Calculated properties

[vdW-DF-C09] TiSc₂BaO₆ [R32]: calculated energy gap = 2.07 eV
[PBE0@PBE] cubic perovskite barium zirconium oxide, +1.6% axial strain in the [111] direction: calculated energy gap = 5.70 eV [experiment: unstrained BaZrO3 (Pm-3m): band gap 5.02 eV (powder, diffuse reflectance)]
[HSEsol] Au4PbP10 [R3m] (remark: doubtful: the step to a band edge, which was taken from another method's bands, may not hold here): calculated energy gap = 0.52 eV
[r²SCAN] Ta₂Hf₃S₆Se₄ [P3m1], +2.4% biaxial strain parallel to (0001): calculated energy gap = 0.00 eV
[HSE] O1-NiO2 [P-3m1]: calculated energy gap = 2.36 eV
[mBJ] AlGaN₂ [P3m1]: calculated energy gap = 3.79 eV
[HSE06@PBE] ZnMgSi₂O₆ [Cm], at the lattice parameters of MgZnGe₂O₆: calculated energy gap = 5.16 eV
[optB86b-vdW] Pb4TeSe3 [Pm-3m]: calculated energy gap = 0.20 eV
[r²SCAN] WZrAs₂O₂ [Cm]: calculated energy gap = 0.00 eV
[HSE06@PBE] BaSnZr2O6 [Pmm2], -3.6% biaxial strain in the (010) plane, other dimensions held: calculated energy gap = 4.16 eV
[GGA-PBE] CrW2NbC4 [Pmm2]: calculated energy gap = 0.00 eV
[HSE06@PBE] α-NaAlO2 [R-3m], +2.4% biaxial strain in the (0001) plane, other dimensions held: calculated energy gap = 5.93 eV
[LAK] rutile SnO2 [P42/mnm], at 6 GPa: calculated energy gap = 1.93 eV [experiment: SnO2 (rutile, P42/mnm) at ambient pressure: band gap 3.7 eV (0 K)]
[GGA-PBEsol] NbTaAg₂O₆ [R3], -3% biaxial strain parallel to (0001): calculated energy gap = 1.38 eV
[r²SCAN] Al₃Cu₈Ni [I-4m2], at the lattice parameters of NiCu₈Sn₃: calculated energy gap = 0.00 eV
[HSE] Li8GeO6 [P63cm], +4.5% uniaxial strain along [1-100]: calculated energy gap = 5.60 eV
[GGA-PBE] CuAgCeGe₂ [I-4m2], -0.5% biaxial strain parallel to (001): calculated energy gap = 0.00 eV
[RPBE] TiCoTa [P3m1]: calculated energy gap = 0.00 eV
[GW (G0W0@PBE)] SiC₃ [P-4m2], +1.5% biaxial strain parallel to (001): calculated energy gap = 2.44 eV
[WC] Pb5C4Ge [P3m1], at 3 GPa: calculated energy gap = 0.00 eV
[DFT-LDA] PbYPI₂ [P-6m2], at a pressure of 2 GPa: calculated energy gap = 0.28 eV
[B3LYP] PbCdTe₂ [P3m1], at the lattice parameters of CdHgTe₂: calculated energy gap = 0.74 eV
[HSEsol] Al₂Ga₃Sb₅ [R3m]: calculated energy gap = 1.05 eV [experiment: Al0.4Ga0.6Sb (alloy, F-43m): band gap 1.16 eV (300 K, cast ingot, p-type 8.6e17 to 2.8e18 cm-3, optical)]
[GGA-PBEsol] Mo₂TiCN₂ [P-3m1], at the lattice parameters of TiNb₂CN₂: calculated energy gap = 0.00 eV
[vdW-DF-C09] Sn₂Au₂CuMn₃ [Amm2]: calculated energy gap = 0.00 eV
[HSE06@PBE] Al2SeS, sheet, +2% biaxial strain in its plane: calculated energy gap = 2.74 eV
[GGA-PBE] Ti₃HfC₂N₂ [Pmm2]: calculated energy gap = 0.00 eV
[PBEsol+SOC] CdZr₃ [Pm-3m], at the lattice parameters of Zr₃Al: calculated energy gap = 0.00 eV
[revPBE] NbSF₂ [P4/mmm], (001) biaxial strain, ε∥ = -4.5%, ε⊥ = 0: calculated energy gap = 0.00 eV
[DFT-LDA] InAgTi₂ [P4mm]: calculated energy gap = 0.00 eV
[GGA-PBE] B3 magnesium monoxide, at the lattice parameters of ZnO: calculated energy gap = 3.15 eV [experiment: unstrained MgO (Fm-3m): band gap 7.83 eV]
[HSE06@PBE] AlBN₂ [R3m], at a pressure of 5 GPa: calculated energy gap = 4.46 eV